Relaxed structures from a DFT study of interstitial Mn in PbZrO3 (Pbam)

They can include metastable forms and reference structures, such as a clean host or a free molecule. Learned potentials proposed many of the starting structures, and made any amorphous part.

A periodic cell (MnO96Pb32Zr32, charge +2, atomic moments summing to 2.9 μB), relaxed in r2SCAN with forces of up to 0.10 eV/Å left:
161
Lattice="0 11.8259 -8.2202 0 -11.8259 -8.2202 -11.8314 0 -8.2202" pbc="T T T"
O -8.897 -0.009 -22.446
O -10.19 4.066 -20.555
O -10.528 -1.85 -20.549
Pb -10.617 1.454 -20.477
O -11.812 0.011 -18.881
O -5.865 0.052 -18.828
O -8.888 -0.011 -18.699
O -11.814 5.921 -18.66
O -11.819 -5.912 -18.599
Zr -10.391 -7.373 -18.494
Zr -10.297 -1.483 -18.488
Zr -7.497 1.473 -18.507
Zr -10.393 4.459 -18.503
O -9.087 -3.106 -18.257
O -6.155 -2.759 -18.331
O -11.627 2.818 -18.252
O -5.837 2.938 -18.349
O -8.722 3.082 -18.26
O -11.66 -8.984 -18.239
Pb -4.572 1.377 -17.072
Pb -10.58 -10.3 -16.499
Pb -7.13 -1.459 -16.48
O -4.707 -1.253 -16.471
O -1.156 1.113 -16.451
O -7.153 1.167 -16.474
Pb -7.647 4.365 -16.471
Pb -7.67 -7.446 -16.431
O -10.044 -7.013 -16.433
O -7.683 -4.73 -16.431
Pb -10.102 -4.4 -16.423
O -10.649 -1.138 -16.438
Pb -10.582 1.535 -16.403
O -10.037 4.785 -16.444
O -7.689 7.051 -16.442
Pb -10.087 7.433 -16.435
O -11.708 -8.942 -14.655
O -8.709 -8.737 -14.648
O -9.097 -3.125 -14.606
O -3.131 -3.096 -14.576
O -6.156 -2.716 -14.566
O -11.623 2.82 -14.625
O -3.022 2.824 -14.589
O -8.656 3.109 -14.639
O -9.072 8.725 -14.635
O -5.712 2.826 -14.542
Zr -7.503 -10.37 -14.385
Zr -10.398 -7.361 -14.378
Zr -4.494 -7.341 -14.367
Zr -7.344 -4.422 -14.382
Zr -10.277 -1.466 -14.382
Zr -4.397 -1.541 -14.394
Zr -7.449 1.475 -14.377
Mn -4.391 1.488 -14.387
Zr -1.394 1.479 -14.379
Zr -10.39 4.453 -14.387
Zr -4.483 4.526 -14.352
Zr -7.348 7.397 -14.388
Zr -10.309 10.336 -14.384
O -8.808 -0.046 -14.264
O -3.058 0.112 -14.294
O -11.752 -5.845 -14.226
O -5.874 -5.841 -14.219
O -11.814 5.908 -14.24
O -5.913 5.935 -14.232
O -5.738 0.174 -14.146
O -8.83 -5.916 -13.995
O -2.931 -5.916 -14.008
O -11.804 0.013 -14.006
O -0.029 -0.026 -13.998
O -2.863 5.805 -14.047
O -8.861 5.914 -13.995
Pb -4.8 -10.319 -12.449
Pb -1.781 -7.371 -12.358
Pb -10.04 -4.423 -12.36
Pb -10.63 1.471 -12.36
O -7.267 -10.013 -12.348
O -4.256 -7.708 -12.334
Pb -7.703 -7.388 -12.332
Pb -4.102 -4.441 -12.309
O -1.602 -4.096 -12.32
O -7.553 -4.008 -12.326
O -10.484 -1.832 -12.326
O -4.61 -1.798 -12.327
Pb -1.141 -1.508 -12.269
O -7.367 1.796 -12.314
O -1.324 1.832 -12.315
O -10.175 4.071 -12.326
O -4.269 4.15 -12.287
Pb -7.709 4.415 -12.348
Pb -10.03 7.372 -12.33
Pb -4.095 7.437 -12.31
O -7.568 7.787 -12.336
O -4.605 9.969 -12.349
Pb -7.092 10.318 -12.338
Pb -7.058 -1.517 -12.246
Pb -1.77 4.482 -12.228
Pb -4.481 1.601 -11.691
O -8.837 -5.929 -10.666
O -11.803 0.023 -10.672
O -8.841 5.898 -10.655
O -2.897 -5.957 -10.614
O -2.905 5.886 -10.608
O -5.903 0.014 -10.547
O -5.862 -5.824 -10.449
O -8.88 -0.008 -10.364
O -2.918 -0.03 -10.399
O -5.865 6.013 -10.399
Zr -4.511 -7.339 -10.294
Zr -7.355 -4.435 -10.274
Zr -1.407 -4.443 -10.272
Zr -10.302 -1.473 -10.267
Zr -4.369 -1.491 -10.254
Zr -7.483 1.468 -10.289
Zr -7.36 7.406 -10.271
Zr -1.396 7.386 -10.267
Zr -4.371 10.295 -10.314
Zr -1.473 1.475 -10.242
Zr -4.505 4.536 -10.243
O -3.175 -3.141 -10.06
O -6.147 -2.766 -10.08
O -3.188 8.65 -10.115
O -2.824 -8.784 -10.017
O -9.075 -3.096 -10.019
O -0.228 -2.774 -10.048
O -5.764 2.887 -10.007
O -8.719 3.076 -9.965
O -2.792 3.065 -10.035
O -0.215 9.043 -10.038
Pb -1.776 -7.367 -8.318
O -4.143 -7.035 -8.212
O -1.783 -4.787 -8.217
Pb -4.19 -4.384 -8.222
Pb -7.141 -1.497 -8.225
Pb -1.207 -1.5 -8.19
O -4.716 -1.19 -8.214
O -10.677 -1.121 -8.215
O -1.147 1.128 -8.204
O -7.107 1.16 -8.202
Pb -1.741 4.39 -8.203
O -4.122 4.826 -8.2
O -1.786 7.08 -8.216
Pb -4.161 7.426 -8.213
Pb -1.212 10.323 -8.219
Pb -4.748 1.516 -8.114
O -3.168 -3.144 -6.372
O -6.124 -2.796 -6.391
O -0.199 -2.8 -6.392
O -5.728 2.84 -6.358
O -2.771 3.095 -6.416
O -0.18 9.001 -6.414
Zr -1.401 -4.447 -6.161
Zr -4.371 -1.48 -6.174
Zr -1.527 1.472 -6.156
Zr -1.396 7.377 -6.159
O -2.942 -0.008 -6.021
O -5.886 0.028 -5.836
O -1.627 -4.112 -4.109
Pb -1.13 -1.471 -4.13
O -1.314 1.845 -4.119
O -2.914 -0.054 -2.185
Zr -1.492 1.462 -2.082

A periodic cell (MnO96Pb32Zr32, charge +4, atomic moments summing to 2.9 μB), relaxed in r2SCAN:
161
Lattice="0 11.8259 -8.2202 0 -11.8259 -8.2202 -11.8314 0 -8.2202" pbc="T T T"
O -8.856 -0.073 -22.459
O -10.551 -1.859 -20.551
O -10.21 4.069 -20.55
Pb -10.65 1.454 -20.404
O -8.995 0.05 -18.665
O -5.877 0.081 -18.658
Zr -10.412 -7.377 -18.492
Zr -10.33 -1.51 -18.49
Zr -7.556 1.451 -18.515
Zr -10.404 4.45 -18.497
O -3.112 0.106 -18.44
O -6.118 -2.817 -18.297
O -11.59 2.761 -18.302
O -5.726 2.808 -18.302
O -8.658 3.141 -18.293
O -9.049 -3.058 -18.212
Pb -4.727 1.227 -17.057
Pb -10.595 -10.326 -16.491
Pb -7.176 -1.516 -16.502
O -4.756 -1.228 -16.453
O -7.18 1.194 -16.457
Pb -7.651 4.362 -16.452
Pb -10.109 7.426 -16.454
Pb -7.681 -7.432 -16.41
O -10.022 -7.039 -16.433
O -7.698 -4.77 -16.435
Pb -10.113 -4.417 -16.438
O -10.682 -1.135 -16.434
O -1.133 1.113 -16.433
Pb -10.624 1.509 -16.404
O -10.029 4.751 -16.441
O -7.685 7.053 -16.441
O -11.738 -8.922 -14.67
O -8.72 -8.743 -14.623
O -9.12 -3.139 -14.606
O -3.142 -3.096 -14.605
O -6.182 -2.721 -14.578
O -11.645 2.811 -14.608
O -5.682 2.805 -14.55
O -3.039 2.802 -14.587
O -8.646 3.115 -14.594
O -9.098 8.709 -14.64
Zr -7.517 -10.374 -14.381
Zr -10.404 -7.378 -14.37
Zr -4.507 -7.368 -14.37
Zr -7.358 -4.446 -14.393
Zr -4.431 -1.578 -14.395
Zr -10.287 -1.472 -14.387
Zr -7.484 1.462 -14.373
Mn -4.373 1.493 -14.441
Zr -1.371 1.473 -14.374
Zr -10.405 4.433 -14.38
Zr -4.476 4.545 -14.353
Zr -7.376 7.362 -14.391
Zr -10.325 10.33 -14.395
O -11.737 -5.827 -14.26
O -8.821 -0.054 -14.261
O -3.083 0.128 -14.334
O -11.821 5.901 -14.254
O -5.874 -5.846 -14.219
O -5.708 0.216 -14.201
O -5.915 5.935 -14.216
O -8.828 -5.931 -13.988
O -2.966 -5.909 -13.999
O -11.825 0.007 -14.011
O -0.043 -0.04 -14.004
O -2.892 5.828 -14.028
O -8.879 5.914 -13.987
Pb -4.814 -10.296 -12.455
Pb -7.113 10.25 -12.481
Pb -10.06 -4.447 -12.382
Pb -10.066 7.348 -12.37
Pb -4.082 7.411 -12.366
O -7.255 -10.059 -12.331
O -4.282 -7.73 -12.317
Pb -7.716 -7.384 -12.314
Pb -1.808 -7.422 -12.347
Pb -4.13 -4.522 -12.337
O -1.597 -4.109 -12.326
O -7.556 -4.028 -12.331
O -10.536 -1.845 -12.333
O -4.651 -1.776 -12.345
Pb -1.146 -1.544 -12.317
Pb -10.704 1.468 -12.318
O -7.278 1.782 -12.312
O -1.311 1.848 -12.326
O -10.212 4.077 -12.321
O -4.288 4.119 -12.306
Pb -7.726 4.402 -12.308
O -7.595 7.803 -12.337
O -4.622 10.038 -12.336
Pb -7.108 -1.609 -12.234
Pb -1.773 4.416 -12.172
Pb -4.723 1.544 -11.765
O -8.884 -5.898 -10.668
O -0.082 -0.047 -10.652
O -8.916 5.944 -10.664
O -2.977 -5.915 -10.626
O -5.943 0.025 -10.58
O -2.986 5.933 -10.618
O -3.129 0.152 -10.476
O -5.93 -5.913 -10.441
O -8.96 0.021 -10.372
O -5.961 5.91 -10.407
O -0.049 5.851 -10.422
Zr -1.524 -10.366 -10.255
Zr -4.497 -7.357 -10.26
O -0.076 -5.988 -10.324
Zr -7.368 -4.462 -10.274
Zr -1.429 -4.452 -10.286
Zr -10.348 -1.503 -10.271
Zr -4.398 -1.507 -10.28
Zr -7.55 1.443 -10.273
Zr -1.528 1.463 -10.264
Zr -4.5 4.527 -10.266
Zr -7.383 7.383 -10.283
Zr -1.412 7.37 -10.27
Zr -4.414 10.242 -10.306
O -3.133 -3.071 -10.053
O -6.159 -2.762 -10.124
O -5.642 2.749 -10.108
O -2.734 3.139 -10.112
O -3.132 8.713 -10.071
O -2.796 -8.744 -9.99
O -9.056 -3.07 -10.018
O -0.197 -2.838 -10.023
O -11.639 2.796 -10.033
O -8.662 3.135 -10.038
O -0.18 8.97 -9.986
Pb -1.738 -7.369 -8.309
O -4.136 -7.01 -8.199
O -1.816 -4.786 -8.216
Pb -4.171 -4.391 -8.23
Pb -7.167 -1.521 -8.209
Pb -1.219 -1.525 -8.197
O -4.742 -1.214 -8.231
O -10.688 -1.117 -8.216
O -7.129 1.194 -8.219
O -1.193 1.163 -8.221
Pb -1.743 4.37 -8.196
O -4.143 4.77 -8.209
O -1.802 7.024 -8.216
Pb -4.156 7.385 -8.221
Pb -1.238 10.303 -8.226
Pb -4.753 1.454 -8.101
O -0.251 -2.778 -6.386
O -2.779 3.099 -6.375
O -0.206 8.995 -6.416
O -3.208 -3.161 -6.349
O -6.199 -2.754 -6.316
O -5.739 2.818 -6.322
Zr -1.409 -4.469 -6.161
Zr -4.379 -1.472 -6.181
Zr -1.542 1.467 -6.155
Zr -1.413 7.357 -6.163
O -2.948 -0.022 -6.055
O -5.891 0.037 -5.897
Pb -1.144 -1.493 -4.2
O -1.624 -4.112 -4.11
O -1.357 1.821 -4.095
O -0.07 -0.039 -2.434

A periodic cell (MnO96Pb32Zr32, charge -5, atomic moments summing to 2.1 μB), relaxed in r2SCAN:
161
Lattice="0 11.8259 -8.2202 0 -11.8259 -8.2202 -11.8314 0 -8.2202" pbc="T T T"
Zr -10.37 -1.471 -22.363
O -8.936 0.072 -22.423
O -9.712 -2.22 -20.551
Pb -10.006 1.438 -20.553
O -10.242 4.245 -20.534
O -5.948 -0.007 -18.835
Zr -10.411 -1.467 -18.744
O -8.914 0.03 -18.679
Zr -7.414 1.479 -18.512
Zr -10.426 4.46 -18.49
Zr -10.398 -7.407 -18.425
O -8.588 3.197 -18.381
O -6.117 -2.829 -18.26
O -11.65 2.828 -18.259
O -5.673 2.786 -18.239
O -8.979 -3.004 -18.076
Pb -10.061 -4.293 -16.459
Pb -7.268 -1.581 -16.525
O -10.653 -1.169 -16.481
O -4.78 -1.102 -16.483
O -7.166 1.247 -16.459
Pb -10.657 1.445 -16.492
Pb -7.61 4.447 -16.476
O -9.996 4.635 -16.457
O -7.59 6.997 -16.453
Pb -10.62 -10.409 -16.373
Pb -7.609 -7.398 -16.367
O -9.988 -7.198 -16.398
O -7.687 -4.848 -16.429
Pb -4.662 1.524 -16.417
Pb -10.129 7.578 -16.36
O -11.74 8.772 -14.832
O -8.905 8.86 -14.815
O -8.991 -3.006 -14.726
O -3.135 -3.001 -14.7
O -6.09 -2.87 -14.737
O -11.645 -9.036 -14.564
O -11.579 2.749 -14.58
O -5.693 2.78 -14.598
O -2.781 3.142 -14.597
O -8.602 -8.648 -14.479
Zr -4.47 -1.411 -14.461
O -8.618 3.183 -14.47
Zr -10.433 -7.391 -14.359
Zr -4.492 -7.385 -14.361
Zr -7.344 -4.448 -14.377
Zr -10.306 -1.446 -14.408
O -3.111 0.101 -14.41
Zr -7.462 1.474 -14.401
Zr -1.55 1.475 -14.371
Zr -4.499 4.446 -14.384
Zr -10.418 4.45 -14.432
Zr -7.374 7.38 -14.383
O -6.022 -6.002 -14.323
O -0.145 -0.115 -14.298
O -8.962 0.088 -14.288
Zr -1.427 -4.346 -14.236
O -5.994 5.838 -14.225
O -8.975 -5.81 -14.054
O -6.037 -0.037 -14.066
O -8.979 6.017 -14.092
O -2.999 -5.825 -13.947
O -3.016 5.936 -13.933
Pb -1.611 -7.152 -12.383
O -4.747 -1.767 -12.372
Mn -0.343 0.048 -12.359
Pb -4.698 -10.276 -12.317
O -6.985 -9.909 -12.326
O -4.434 -7.76 -12.323
Pb -7.685 -7.435 -12.316
O -0.873 -4.919 -12.267
Pb -10.04 -4.518 -12.323
Pb -4.156 -4.354 -12.33
O -7.594 -4.073 -12.335
O -10.502 -1.834 -12.344
Pb -7.082 -1.425 -12.278
Pb -4.708 1.546 -12.283
Pb -10.685 1.552 -12.289
O -1.672 1.681 -12.316
O -7.218 1.849 -12.334
O -4.318 4.047 -12.308
O -10.294 4.19 -12.323
Pb -7.74 4.329 -12.348
Pb -1.836 4.475 -12.286
Pb -10.187 7.232 -12.301
Pb -4.131 7.398 -12.291
O -7.427 7.721 -12.326
O -4.542 10.011 -12.333
Pb -7.177 10.227 -12.314
Pb -1.861 -2.081 -12.17
O -3.029 -5.869 -10.709
O -3.006 5.953 -10.682
O -8.958 -5.807 -10.609
O -6.002 -0.071 -10.606
O -8.969 5.987 -10.575
O -6.032 -6.034 -10.364
O -0.114 -0.021 -10.399
O -8.946 0.099 -10.443
O -5.956 5.873 -10.385
O -0.101 5.851 -10.351
Zr -1.544 -10.334 -10.283
Zr -4.487 -7.382 -10.283
Zr -7.334 -4.447 -10.266
Zr -4.282 -1.467 -10.299
Zr -10.282 -1.449 -10.271
Zr -7.431 1.467 -10.259
Zr -1.552 1.516 -10.273
Zr -7.371 7.358 -10.281
Zr -4.398 10.393 -10.293
Zr -1.48 -4.541 -10.219
O -0.177 -2.925 -10.177
O -8.605 3.161 -10.169
Zr -4.479 4.446 -10.222
Zr -1.431 7.42 -10.233
O -0.115 -6.114 -10.055
O -3.252 0.334 -10.109
O -11.545 2.708 -10.131
O -5.638 2.743 -10.092
O -2.762 -8.712 -10.049
O -8.945 -2.975 -9.963
O -6.009 -2.884 -10.028
O -2.724 3.224 -10.031
O -3.152 8.754 -10.039
O -0.102 8.941 -9.978
O -3.151 -3.116 -9.667
O -1.183 -10.605 -8.268
Pb -1.171 -1.465 -8.267
Pb -4.569 1.391 -8.283
Pb -1.706 -7.437 -8.179
O -4.144 -7.08 -8.213
O -1.797 -4.898 -8.161
Pb -7.145 -1.579 -8.209
O -10.61 -1.076 -8.23
O -4.711 -1.119 -8.216
O -7.174 1.233 -8.213
O -1.193 1.185 -8.167
Pb -1.676 4.536 -8.17
O -4.13 4.825 -8.197
O -1.823 7.07 -8.19
Pb -4.171 7.482 -8.196
Pb -4.254 -4.341 -8.104
Pb -1.115 10.347 -8.124
O -3.116 -3.069 -6.39
O -6.043 -2.863 -6.436
O -0.139 -2.887 -6.445
O -5.711 2.84 -6.39
O -2.747 3.154 -6.367
O -0.123 5.756 -6.276
Zr -4.383 -1.44 -6.152
Zr -7.374 1.484 -6.166
Zr -1.429 -4.439 -6.147
O -2.974 0.042 -6.062
Zr -1.536 1.515 -6.147
O -0.085 -5.986 -6.011
O -5.939 -0.017 -5.851
O -0.065 -0.072 -5.832
O -1.614 -4.089 -4.085
Pb -1.134 -1.402 -4.124
O -1.284 1.768 -4.111
O -0.051 -0.067 -2.435
O -2.981 0.031 -2.182

A periodic cell (MnO96Pb32Zr32, charge -4, atomic moments summing to 3.1 μB), relaxed in r2SCAN:
161
Lattice="0 11.8259 -8.2202 0 -11.8259 -8.2202 -11.8314 0 -8.2202" pbc="T T T"
Zr -10.556 -1.548 -22.513
O -11.723 0.158 -22.417
O -10.195 4.094 -20.553
O -9.926 -1.719 -20.541
Pb -10.701 1.525 -20.438
Zr -10.392 -7.406 -18.49
Zr -10.288 -1.479 -18.494
O -5.914 0.005 -18.523
O -9.048 0.199 -18.453
Zr -7.445 1.436 -18.504
Zr -10.398 4.429 -18.491
O -11.586 2.78 -18.427
O -8.603 3.179 -18.345
O -8.919 -2.994 -18.08
O -5.953 -2.979 -18.118
O -10.033 -7.081 -16.451
O -7.653 -4.922 -16.46
Pb -7.073 -1.6 -16.521
O -4.588 -1.186 -16.457
O -7.165 1.469 -16.453
Pb -7.619 4.297 -16.451
Pb -10.323 7.494 -16.454
Pb -7.647 -7.547 -16.441
Pb -10.144 -4.354 -16.416
O -10.585 -1.117 -16.439
Pb -10.451 1.339 -16.394
Pb -4.742 1.277 -16.4
O -10.034 4.717 -16.441
O -7.504 7.051 -16.417
Pb -10.585 -10.529 -16.279
O -5.912 -3.041 -14.87
O -9.018 -3.143 -14.763
O -3.054 -3.039 -14.766
O -11.829 -2.923 -14.756
O -9.278 8.551 -14.668
O -11.732 -8.909 -14.587
O -8.713 -8.737 -14.592
O -2.789 3.111 -14.626
O -8.62 3.189 -14.569
O -9.113 0.289 -14.483
O -11.576 2.767 -14.502
O -5.798 2.911 -14.488
Zr -7.453 -10.323 -14.378
Zr -10.406 -7.416 -14.389
Zr -7.319 -4.53 -14.424
O -5.8 0.133 -14.4
Zr -7.441 1.487 -14.385
Zr -1.561 1.457 -14.385
Zr -10.393 4.415 -14.397
Zr -4.495 4.423 -14.397
Zr -7.349 7.399 -14.401
Zr -10.238 -1.476 -14.345
Zr -4.425 -1.48 -14.341
O -2.895 -0.065 -14.303
O -5.913 -5.983 -14.185
O -11.736 -5.867 -14.214
O -11.774 5.937 -14.237
O -3.046 6.065 -14.112
O -8.852 -5.923 -13.981
O -2.998 -5.895 -14.009
O -5.989 5.824 -13.987
O -8.844 5.918 -13.918
Pb -7.461 -1.616 -12.732
Pb -4.406 7.337 -12.579
Pb -10.095 -4.569 -12.377
O -7.529 -4.031 -12.386
O -1.645 -4.041 -12.366
Pb -7.636 4.458 -12.383
Pb -10.116 7.272 -12.411
Pb -7.447 10.215 -12.433
O -7.258 -10.179 -12.338
Pb -4.761 -10.207 -12.302
O -4.178 -7.802 -12.333
Pb -1.772 -7.449 -12.257
Pb -4.155 -4.475 -12.287
O -10.66 -1.864 -12.326
O -4.261 -1.798 -12.336
Pb -1.367 -1.567 -12.262
Pb -10.69 1.603 -12.298
O -7.259 1.604 -12.336
O -1.355 1.8 -12.338
O -10.214 4.058 -12.342
O -4.175 4.059 -12.348
O -7.529 7.83 -12.313
O -4.532 10.031 -12.339
Pb -7.669 -7.365 -12.235
Pb -4.759 1.553 -12.198
Pb -1.774 4.342 -12.225
O -8.872 -5.89 -10.704
O -2.994 -5.849 -10.684
O -0.035 -0.06 -10.678
O -8.921 5.979 -10.736
O -5.96 -5.99 -10.562
O -2.964 5.909 -10.634
O -0.029 -5.982 -10.508
O -5.972 5.848 -10.521
O -0.015 5.86 -10.455
Zr -1.523 -10.379 -10.264
O -5.696 -9.007 -10.266
Zr -4.494 -7.378 -10.264
Zr -1.404 -4.458 -10.268
Zr -7.339 -4.427 -10.253
Zr -10.326 -1.47 -10.262
Zr -4.399 -1.509 -10.278
O -5.936 -0.017 -10.336
O -9.021 0.149 -10.261
O -3.114 0.19 -10.303
Zr -7.471 1.472 -10.263
O -5.645 2.778 -10.285
Zr -4.486 4.463 -10.283
Zr -7.372 7.35 -10.255
Zr -1.473 7.35 -10.33
Zr -4.396 10.369 -10.336
O -0.046 -2.883 -10.161
Zr -1.527 1.418 -10.248
O -11.598 2.782 -10.168
O -2.686 -8.643 -10.101
O -5.843 -3.034 -10.07
Mn -7.446 -1.471 -10.089
O -8.624 3.19 -10.115
O -2.657 3.168 -10.149
O -8.931 -3.017 -9.987
O -2.954 -3 -9.972
O -2.991 8.852 -9.927
O -0.094 8.87 -9.901
Pb -1.738 4.383 -8.266
Pb -1.369 10.213 -8.324
O -1.235 -10.538 -8.231
Pb -1.718 -7.519 -8.201
O -4.204 -7.094 -8.23
O -1.609 -4.808 -8.244
Pb -4.176 -4.282 -8.2
O -4.498 -1.284 -8.196
O -10.637 -1.147 -8.21
Pb -4.744 1.223 -8.22
O -1.158 1.224 -8.227
O -7.14 1.537 -8.222
O -4.163 4.652 -8.238
O -1.718 6.919 -8.239
Pb -4.248 7.563 -8.248
Pb -1.238 -1.591 -8.11
Pb -7.432 -1.555 -7.326
O -0.164 8.867 -6.659
O -2.791 -2.871 -6.491
O -2.713 3.121 -6.39
O -5.457 -3.393 -6.296
Zr -1.381 -4.455 -6.159
O -8.879 -0.014 -6.223
O -5.901 -0.014 -6.177
Zr -1.51 1.468 -6.186
O -5.71 2.802 -6.175
Zr -4.463 4.405 -6.178
Zr -1.489 7.324 -6.204
Zr -4.304 -1.491 -6.149
O -2.986 0.073 -6.036
O -0.097 -0.126 -5.868
O -1.462 -4.063 -4.125
Pb -1.185 -1.449 -4.146
O -1.329 1.81 -4.12
O -0.112 -0.082 -2.376
O -3.022 0.073 -2.191

A periodic cell (MnO48Pb16Zr16, charge +3, atomic moments summing to 3.8 μB), relaxed in r2SCAN:
81
Lattice="-5.9157 0 8.2202 5.9157 0 8.2202 0 11.8259 0" pbc="T T T"
O -0.143 8.988 1.67
O 0.148 2.861 1.916
Zr -1.422 7.374 2.046
Zr 1.428 4.499 2.112
Zr 1.43 10.271 2.105
O 0.03 5.962 2.26
O -0.013 11.804 2.437
Pb 1.18 1.469 3.987
O -1.341 1.84 4.092
O 1.623 4.049 4.139
Pb -1.782 4.446 4.083
Pb 1.779 7.383 4.132
O -1.627 7.781 4.076
O 1.338 9.99 4.124
Pb -1.183 10.359 4.229
O 0.012 0.027 5.779
O -2.957 5.913 5.781
O 2.96 5.912 5.818
O -0.033 5.869 5.955
O 2.958 0 6.087
Zr -1.433 1.558 6.112
Zr -1.431 7.331 6.103
Zr 4.364 1.448 6.169
Zr 1.419 4.457 6.169
Zr 1.549 10.381 6.169
O -2.957 0.001 6.311
O -2.764 3.114 6.337
O -3.159 8.711 6.336
O -0.152 8.971 6.298
O 0.139 2.843 6.546
O 3.055 3.019 6.489
O 2.853 8.804 6.486
Mn -2.958 0.001 8.22
O -1.477 1.147 8.219
O 4.739 1.252 8.219
Pb 1.423 1.6 8.216
Pb -4.849 1.98 8.217
Pb -1.765 4.317 8.216
Pb 4.127 4.396 8.216
O -4.251 4.572 8.217
O 1.766 4.817 8.217
O 4.147 7.013 8.218
O -1.666 7.259 8.218
Pb 1.787 7.433 8.22
Pb -4.153 7.512 8.22
Pb -1.07 9.848 8.219
Pb 4.488 10.23 8.22
O 1.174 10.577 8.217
O -4.441 10.682 8.218
O 0.141 2.841 9.89
O 3.06 3.025 9.949
O 2.858 8.81 9.946
O -2.96 0.003 10.128
O -2.76 3.118 10.1
O -3.155 8.716 10.099
O -0.148 8.968 10.138
O 2.956 0.003 10.349
Zr 4.364 1.449 10.267
Zr -1.432 1.559 10.325
Zr 1.419 4.457 10.265
Zr -1.431 7.33 10.333
Zr 1.549 10.382 10.267
O -0.037 5.864 10.48
O 2.954 5.918 10.616
O 0.011 0.027 10.657
O -2.961 5.917 10.653
Pb -1.183 10.359 12.208
O -1.342 1.839 12.345
O 1.623 4.049 12.295
Pb -1.781 4.446 12.345
Pb 1.777 7.384 12.31
O 1.34 9.992 12.312
Pb 1.18 1.469 12.448
O -1.626 7.782 12.36
O -0.012 11.805 14
O 0.036 5.967 14.175
Zr 1.429 4.499 14.323
Zr 1.429 10.271 14.332
Zr -1.422 7.373 14.391
O 0.145 2.863 14.52
O -0.145 8.99 14.765

A periodic cell (MnO48Pb16Zr16, charge +1, atomic moments summing to 3.8 μB), relaxed in r2SCAN with forces of up to 0.11 eV/Å left:
81
Lattice="-5.9157 0 8.2202 5.9157 0 8.2202 0 11.8259 0" pbc="T T T"
O 0.166 2.855 1.806
O -0.203 9.044 1.809
Zr -1.439 1.497 2.084
Zr 1.405 4.453 2.074
Zr -1.411 7.371 2.05
O 0.089 6.007 2.24
O 0.025 0.021 2.476
Pb 1.809 7.422 3.996
O -1.357 1.875 4.097
O 1.674 4.112 4.106
O -1.608 7.76 4.109
O 1.295 9.957 4.091
Pb -1.177 10.354 4.085
Pb 1.22 1.446 4.202
Pb -1.752 4.434 4.257
O -0.01 0.021 5.778
O 3.034 5.888 5.798
O -2.902 5.904 5.887
O -2.988 0.016 5.954
O 2.947 0.016 5.965
O 0.046 5.963 6.042
Zr -1.582 1.453 6.119
Zr 1.503 4.507 6.129
Zr -1.384 7.417 6.143
Zr 1.535 10.319 6.104
Zr -4.397 10.369 6.154
O 0.136 2.915 6.29
O -2.782 3.129 6.334
O -3.165 8.732 6.328
O 2.781 8.735 6.363
O -0.192 9.064 6.395
O 3.123 3.027 6.471
Pb 2.078 1.092 8.209
O 4.847 1.119 8.208
O -1.318 1.261 8.209
Pb -4.654 1.584 8.202
Mn 0.056 2.769 8.212
Pb 4.186 4.369 8.204
O -4.269 4.744 8.207
Pb -1.932 4.66 8.187
O 1.81 4.857 8.211
O 4.169 7.106 8.208
O -1.761 7.224 8.208
Pb 1.766 7.437 8.207
Pb -4.187 7.511 8.198
Pb 4.707 10.244 8.204
Pb -1.166 10.321 8.202
O -4.712 10.693 8.208
O 1.223 10.654 8.205
O 3.119 3.029 9.942
O -0.193 9.064 10.02
O 0.135 2.911 10.134
O -2.792 3.12 10.081
O -3.175 8.725 10.094
O 2.774 8.731 10.06
Zr -1.59 1.459 10.297
Zr 1.504 4.507 10.288
Zr -1.383 7.414 10.271
Zr 1.532 10.318 10.306
Zr -4.398 10.369 10.254
O 2.941 0.024 10.425
O 0.055 5.969 10.385
O -2.978 0.003 10.482
O -2.901 5.903 10.548
O -0.015 0.017 10.644
O 3.03 5.896 10.621
Pb 1.215 1.449 12.213
Pb -1.75 4.446 12.165
O -1.357 1.869 12.32
O 1.682 4.115 12.315
O -1.604 7.758 12.307
O 1.309 9.957 12.322
Pb -1.184 10.37 12.312
Pb 1.813 7.428 12.392
O 0.017 0.01 13.938
O 0.08 5.997 14.178
Zr -1.443 1.491 14.333
Zr 1.398 4.457 14.341
Zr -1.413 7.377 14.357
O 0.174 2.846 14.606
O -0.186 9.03 14.624
